trigonal PtZr₂S₃Se₃ [P3m1] by SCAN+rVV10 → volume 22.8 Å³ per atom
hexagonal Ti₆InSi [P6̄m2] by r2SCAN → volume 16.7 Å³ per atom
orthorhombic AuHSe [Aem2] by rVV10 → volume 21.0 Å³ per atom
monoclinic Zr₈AgAuIn₂ [C2/m] by OFR2 → volume 21.2 Å³ per atom
Zr3Ga [Pm-3m] by r2SCAN → volume 20.5 Å³ per atom
MgSiO3 [R3c], at 3 GPa by PBEsol → volume 8.3 Å³ per atom [experiment: MgSiO3 (Pbca) at ambient pressure: volume = 10.39 Å³/atom (diffraction)]
Ag2MgI4 [P-42m] by TM → volume 35.8 Å³ per atom
InGa2P3 [C2221] by PET-OMat-S (machine-learned potential) → volume 22.6 Å³ per atom